tetragonal In2Ga3As5 (I-4m2, tetragonal); SevenNet-l3i5 (machine-learned potential); lowest q = 0 optical phonon frequency ν_opt (minus sign if imaginary): 45.83 1/cm
tetragonal Ti2WAl (P4/mmm, tetragonal); SCAN; mean density of states in a window of roughly ±0.4 eV centred on EF: 0.628 states/eV per atom
BN (F-43m), +0.8% biaxial strain in the (110) plane; HSE06; computed electronic band gap: 5.83 eV [measured: unstrained BN (zincblende, F-43m): band gap 6.2 eV (298 K)]
rhombohedral RaAl2Br6 (R3, rhombohedral); rVV10 (remark: doubtful); direction-averaged hole mass mh (harmonic mean): 2.274 m_0
tetragonal SnGe4C (I-4m2, tetragonal), under an applied pressure of 2 GPa; WC; mean atomic volume: 20.1 Å^3/atom
orthorhombic SnO (Pmn21, orthorhombic), +2% biaxial strain parallel to (001); r2SCAN+rVV10 (remark: without LO-TO splitting); highest Γ-point phonon frequency: 520 1/cm
GaAl2As3 (P3m1), +1% biaxial strain in the (10-10) plane; PBE0-1/3; computed direct band gap: 3.126 eV
orthorhombic TiNb5 (Cmmm, orthorhombic), under an applied pressure of 2.5 GPa; HSE06; mean atomic volume: 17.4 Å^3/atom
tetragonal CuY3N2S2 (P-4m2, tetragonal); MACE-MPA-0 (machine-learned potential); stiffness matrix element C11: 118.8 GPa; stiffness matrix element C12: 57.92 GPa; stiffness matrix element C13: 74.45 GPa; stiffness matrix element C33: 89.67 GPa; stiffness matrix element C44: -2.56 GPa
cubic NaMgRhH6 (F-43m, cubic); MACE-MPA-0 (machine-learned potential); longitudinal wave velocity of the polycrystalline aggregate: 5.383 km/s; polycrystalline transverse sound velocity: 3.106 km/s; Debye temperature ΘD from the average sound velocity: 495.1 K
rhombohedral Mg3ZnO4 (R-3m, rhombohedral), under uniaxial strain of +0.8% in the [1-100] direction; r2SCAN; cell length c: 29.14 Å; mass per unit volume: 4.462 g cm⁻³; average nearest-neighbour interatomic distance: 2.099 Å; shortest Zn–neighbor distance in the first coordination shell: 2.132 Å; longest Zn bond length in the first coordination shell: 2.151 Å; average strain perpendicular to the loading direction: -0.167 %
Mn8BC3 (P422); LAK; mean density of states in a window of roughly ±0.4 eV centred on EF: 1.106 states/eV per atom
tetragonal LaYNb4Ru6 (I4/mmm, tetragonal); HSE06; bulk modulus: 176 GPa
monoclinic InSbS (P21/m, monoclinic); PBEsol; polycrystalline transverse sound velocity: 1.842 km/s; Debye temperature ΘD from the average sound velocity: 204.0 K
tetragonal Zr2TiNbGe2 (P-4m2, tetragonal); MACE-MPA-0 (machine-learned potential); mean atomic volume: 18.4 Å^3/atom
tetragonal NbRuCu (I4mm, tetragonal); r2SCAN+SOC; mean density of states in a window of roughly ±0.2 eV centred on EF: 0.615 states/eV per atom; average Fermi velocity: 2.095 10⁵ m/s
BaWO3 (Pm-3m); AM05; mean atomic volume: 13.0 Å^3/atom
Co3InN (Pm-3m); LDA; mean density of states in a window of roughly ±0.4 eV centred on EF: 0.951 states/eV per atom; spin polarization ratio near the Fermi energy: -20.86 %; largest on-site spin moment: 0.675 μ_B
trigonal Li6OTe2 (P-3m1, trigonal); r2SCAN; ΔEf: -1.42 eV atom⁻¹
cubic Ta3InB (Pm-3m, cubic); LDA; ΔEf: 0.03 eV atom⁻¹
tetragonal MgScHf (P4/nmm, tetragonal); r2SCAN; out-of-plane (c-axis) ρλ product: 70.85 10⁻¹⁶ Ω m²
orthorhombic Sn2GeSi (Fmm2, orthorhombic), -1.5% biaxial strain parallel to (100); PET-MAD-S 1.6 (machine-learned potential); mean atomic volume: 28.9 Å^3/atom
tetragonal MgAu2Zn (P4/mmm, tetragonal); HSE06; mean density of states in a window of roughly ±0.2 eV centred on EF: 0.202 states/eV per atom
orthorhombic IrAsTe (Pmn21, orthorhombic), +2% biaxial strain parallel to (100); LDA; E_strain: 12.33 meV atom⁻¹; average of the two in-plane principal stresses (tension taken as positive): 4.829 GPa
Al2SiSe (I-42d); LDA; mean atomic volume: 22.9 Å^3/atom
BaLaTe2 (C2/m); PBEsol; mean atomic volume: 36.4 Å^3/atom
Mg2HgGe (Fm-3m); PET-OMAD-S (machine-learned potential); ΔEf: -0.18 eV atom⁻¹
TaIr (P4/mmm); r2SCAN; mean atomic volume: 15.8 Å^3/atom [measured: TaIr (Pmma): volume 15.47 Å³/atom (diffraction)]
rhombohedral MgGa2Se4 (R-3m, rhombohedral); PET-OMAD-S+D3(BJ) (machine-learned potential); ΔEf: -0.73 eV atom⁻¹
Tl2AgRhH6 (P-3m1); PBEsol; effective mass of electrons: 0.46 m_0
orthorhombic CsPbBr3, under uniaxial strain of -0.8% in the [010] direction; PBEsol; E_strain: 0.139 meV atom⁻¹; σ (uniaxial, tension positive): -0.152 GPa
cubic MgPd2 (Fd-3m, cubic); MACE-MPA-0 (machine-learned potential); longitudinal wave velocity of the polycrystalline aggregate: 4.586 km/s; polycrystalline transverse sound velocity: 2.258 km/s; Debye temperature ΘD from the average sound velocity: 291.9 K